Q: What does r2SCAN meta-GGA give for TiNi2Pd in P4/mmm?
A: The nearest neighbours (Ni–Pd) is 2.60 Å and the nearest neighbours (Ti–Ni) is 2.60 Å.

Q: What does r2SCAN meta-GGA give for CaNbO3 in P-1?
A: The nearest neighbours (Nb–O) is 1.93 Å and the nearest neighbours (Ca–O) is 2.25 Å.

Q: What does r2SCAN meta-GGA give for Sc6SbAs5 in C2/m?
A: The calculated band gap with spin-orbit coupling is 0.00 eV.

Q: What does r2SCAN meta-GGA give for Eu2BiS4 in Pnma?
A: The volume is 24 Å³ per atom.

Task: estimate the r²SCAN+U shifted to the HSE06 gap result for FeCrO4F in C2/c.
Answer: refractive index at 589 nm (along c) 2.23, refractive index at 589 nm (along b) 2.33 and refractive index at 589 nm (perpendicular to the bc plane) 2.44

Task: estimate the r2SCAN meta-GGA result for Hf2FeRu in P4/mmm (remark: metallic, and in good metals electrons carry most of the heat).
Answer: bulk over shear modulus 1.88, longitudinal sound speed 4.86 km/s, transverse sound speed 2.71 km/s, mean sound speed 3.02 km/s, Debye temperature 355 K and minimum lattice thermal conductivity 0.89 W/(m K)

Task: estimate the r2SCAN meta-GGA result for TiWB4 in Immm.
Answer: interband ε2 (0.5 eV) 66, interband ε2 (0.75 eV) 84, interband ε2 (1 eV) 54, interband ε2 (1.25 eV) 35, interband ε2 (1.5 eV) 26 and interband ε2 (2 eV) 20

Task: estimate the r²SCAN+rVV10 result for SbS24Cl3 in R3m.
Answer: mean Bader charge (Sb) 1.64 e, mean Bader charge (S) 0.00 e and mean Bader charge (Cl) -0.56 e

Q: What does r²SCAN+U give for YCu3Pt4O12 in Im-3?
A: The volume is 11 Å³ per atom.

Q: What does r2SCAN meta-GGA give for SrZnIrO5 in C2/c?
A: The electrons per atom (filled shells, Zn 3d) is 9.9, the band centre from the valence band top (filled shells, Zn 3d) is -5.11 eV, the electrons per atom (filled shells, Ir 5d) is 6.0, the band centre from the valence band top (filled shells, Ir 5d) is -5.00 eV, the electrons per atom (filled shells, O 2p) is 5.0 and the band centre from the valence band top (filled shells, O 2p) is -3.10 eV.

Q: What does r2SCAN meta-GGA give for Na5SrCl7 in Cmcm?
A: The energy of formation is -2.3 eV per atom.

Q: What does r²SCAN+U give for Ba2PuAmO6 in Immm?
A: The volume is 17 Å³ per atom.

Task: estimate the r2SCAN meta-GGA result for Ba6PtIn2O in Fm-3m.
Answer: magnetisation 0.054 T and spin polarisation at Fermi level -64 %

Q: What does HSE06 hybrid DFT give for Lu3NbO7 in P-1?
A: The calculated band gap is 4.3 eV.
Measurements on Lu3NbO7 (alloy, Fm-3m) find a band gap of 3.8 eV (absorption edge in optical transmission).

Task: estimate the r²SCAN+U result for CuCdCr4O8 in I-4m2.
Answer: volume 11 Å³ per atom

Q: What does r2SCAN meta-GGA give for YBO2Se in Cmc21?
A: The bulk over shear modulus is 3.01, the longitudinal sound speed is 4.78 km/s, the transverse sound speed is 2.29 km/s, the mean sound speed is 2.58 km/s, the Debye temperature is 285 K and the minimum lattice thermal conductivity is 0.72 W/(m K).